Simulation summary

| Compound | Space group | Theory | Δn | Index of refraction | lab value |
|---|---|---|---|---|---|
| Na1 O3 V1 | Amm2 | r²SCAN+U, of the electrons alone, at long wavelengths | 0.515 | 2.209 | Na1 O3 V1 (β, metamunirite, Pnma): refractive index = 1.78 (at 589 nm, least principal value) |
| Bi25 Fe1 O39 | P1 | HSE06, on the structure from r²SCAN+U, of the electrons alone, at long wavelengths | 0.013 | 2.348 | - |
| Sm2Zr3O9 | C2 | r²SCAN, of the electrons alone, at long wavelengths | 0.041 | 2.132 | - |
| layered perovskite La2Ag2Ti3O10 | - | r²SCAN, of the electrons alone, at long wavelengths | 0.010 | 2.362 | - |
| As3 Hg1 P1 Si2 Zn1 | P1 | r²SCANh, of the electrons alone, at long wavelengths | 0.036 | 3.358 | - |
| O6 Sr1 Ta2 | C2/m | HSE06, of the electrons alone, at long wavelengths | 0.164 | 1.853 | - |
| O6 Si2 Ti1 | C2 | r²SCAN, of the electrons alone, at long wavelengths | 0.103 | 1.664 | - |
| B1 N1 | P-6m2 | r²SCAN, of the electrons alone, at long wavelengths | 0.503 | 1.928 | B1 N1 (cubic, F-43m): refractive index = 2.12; B1 N1 (hexagonal layered (hBN), P63/mmc): size of the birefringence = 0.9 (single crystal, at 250 nm, optically negative, imaging spectroscopic ellipsometry) |